Computed values

hexagonal Ba<sub>3</sub>ZnSb<sub>2</sub>O<sub>9</sub> in #194
functional: DFT-r2SCAN
atomic volume: 14 Å³ per atom
measured: volume 14.29 Å³/atom (diffraction)